Computed values

formula & space group & system & expt. & method & remark & result \\
\hline
HfNbAg & No. 129 & (100) slab, 5.1 Å thick layer & - & GGA-PBEsol & - & WF 3.75 eV \\
MnHgSe$_{2}$ & No. 166 & (11-20) slab, 10.0 Å thick layer & - & r²SCAN & - & mean nearest-neighbor separation 2.569 Å; z$_{max}$ − z$_{min}$ of the slab's atomic positions 9.191 Å; minimum distance between any two atoms 2.358 Å \\
manganese aluminum (MnAl) & No. 221 & - & MnAl (τ, P4/mmm): ordered moment = 1.94 μB (for Mn) & r2SCAN-L & - & D(E) averaged from about 0.4 eV below to about 0.4 eV above E$_{F}$ 0.750 states/eV per atom; spin polarisation in the vicinity of the Fermi level -23.97 %; largest local spin magnetic moment μ$_{spin}$ 2.964 μ_B \\
CoAg$_{2}$Cu & No. 25 & $\mathrm{Mn_{Cu}}$, 25% Mn doping & - & HSE & doubtful: the cells may be in different spin or electronic states, so their differences needn't come from the stated change & D(E) averaged from about 0.4 eV below to about 0.4 eV above E$_{F}$ 0.268 states/eV per atom; spin polarisation in the vicinity of the Fermi level -9.59 %; M$_{tot}$ per cell 12.62 μ_B \\
Au$_{5}$Ag$_{4}$Ge & No. 123 & (101) slab, 8.6 Å thick layer & - & GGA-PBEsol & - & WF 4.68 eV \\
BaCaGa6SiGe & Amm2 & - & - & GGA-PBEsol & - & enthalpy of formation -0.36 eV atom⁻¹ \\
Pd$_{3}$Ni & No. 123 & $\mathrm{v_{Ni}}^{0}$, in the palladium-rich limit, using a cell of 32 atoms & - & PET-OMat-S (machine-learned potential) & - & ΔE$_{f}$ 0.98 eV \\
Ti$_{8}$Al$_{4}$C$_{3}$N & No. 10 & - & - & HSE & - & D(E) averaged from about 0.4 eV below to about 0.4 eV above E$_{F}$ 0.289 states/eV per atom \\
CdZn$_{7}$SeTe$_{7}$ & No. 6 & $\mathrm{v_{Te}}^{0}$ (site 1 of 7), 32-site supercell, all Δμ = 0 relative to the elemental phases & - & GGA-PBEsol & - & ΔE$_{f}$ 3.35 eV \\
ordered Sn$_{0.6}$Ge$_{0.4}$Se$_{2}$ & No. 2 & - & - & rVV10 & - & D(E) averaged from about 0.4 eV below to about 0.4 eV above E$_{F}$ 0.374 states/eV per atom \\
LiAg$_{3}$Cl$_{4}$ & No. 121 & - & - & r2SCAN+D4+SOC & - & orientationally averaged effective hole mass (harmonic average) 1.564 m₀ \\
CdInSbS & No. 160 & (11-20) slab, 4.4 Å thick layer & - & MACE-MPA-0+D3(BJ) (machine-learned potential) & - & surface energy σ 0.44 J m-2 \\
Ni$_{2}$SeTe$_{2}$ & No. 2 & (001) slab, 9.9 Å thick layer & - & GGA-PBEsol & - & D(E) averaged from about 0.2 eV below to about 0.2 eV above E$_{F}$ 0.659 states/eV per atom \\
NbTeS & No. 8 & - & - & r2SCAN+D3(BJ) & - & D(E) averaged from about 0.4 eV below to about 0.4 eV above E$_{F}$ 0.820 states/eV per atom \\
chalcopyrite ZnSiAs2 & I-42d & B substituting for Si, 1 in 8 & - & r²SCAN & - & optical reflectivity at a wavelength of 589 nm 31.73 %; refractive index at a wavelength of 589 nm 3.578; optical extinction coefficient at a wavelength of 589 nm 0.072; refractive index at a wavelength of 193 nm 1.544; optical extinction coefficient at a wavelength of 193 nm 2.625 \\
FeSi2 & Cmce & - & band gap = 0.87 eV (β, orthorhombic, 298 K, direct) & BLYP & - & computed maximum bandgap in the neighbourhood of the Fermi energy 0.638 eV; computed gap between the highest occupied and lowest unoccupied levels 0.638 eV \\
distrontium stannate (Sr$_{2}$SnO$_{4}$) & No. 138 & $\mathrm{As_{O}}$ (site 3 of 3), 1/16 substitution & undoped Sr2SnO4 (Cmce): optical gap = 4.6 eV (roughly, at an unstated temperature, by optical absorption) & GGA-PBEsol & - & computed maximum bandgap in the neighbourhood of the Fermi energy 1.489 eV; computed gap between the highest occupied and lowest unoccupied levels 0.000 eV \\
YLuGe$_{2}$O$_{7}$ & No. 5 & - & - & r²SCAN & - & volumetric mass density 5.677 g/cm³; mean nearest-neighbor separation 1.837 Å; a 6.948 Å; unit-cell edge length b 9.070 Å; cell length c 4.948 Å; lattice angle β of the conventional cell 102.1 ° \\
Mg$_{3}$HgZn$_{2}$Te$_{6}$ & No. 156 & $\mathrm{Ag_{Hg}}$, 1/4 substitution & - & r2SCAN+rVV10 & doubtful: it includes the strain energy of another functional's geometry & ΔE$_{sub}$ 0.57 eV \\
Cd8PS5Te2 & P1 & close pair & - & GGA-PBEsol & doubtful: the moment doesn't fit the electron count, so bands are partly filled on this k-mesh & M$_{tot}$ per cell 0.595 μ_B; largest local spin magnetic moment μ$_{spin}$ 0.135 μ_B \\
L21 TaNi$_{2}$Ga & - & (110) slab, 10.4 Å thick layer & - & r²SCAN & - & mean nearest-neighbor separation 2.495 Å; z$_{max}$ − z$_{min}$ of the slab's atomic positions 8.420 Å; minimum distance between any two atoms 2.467 Å \\
La-438 (La$_{4}$Ni$_{3}$O$_{8}$) & No. 139 & $\mathrm{Se_{Ni}}$ (site 2 of 2), 1/6 substitution & - & v2-sregTM & - & D(E) averaged from about 0.4 eV below to about 0.4 eV above E$_{F}$ 0.088 states/eV per atom; M$_{tot}$ per cell 4.006 μ_B; largest local spin magnetic moment μ$_{spin}$ 0.816 μ_B \\
SbBO$_{3}$ & No. 2 & 2D sheet, number of layers: 2 & - & HSE03 & - & electron affinity χ 2.36 eV \\
VWGe$_{4}$ & No. 123 & - & - & GGA-PBEsol & - & D(E) averaged from about 0.2 eV below to about 0.2 eV above E$_{F}$ 0.376 states/eV per atom \\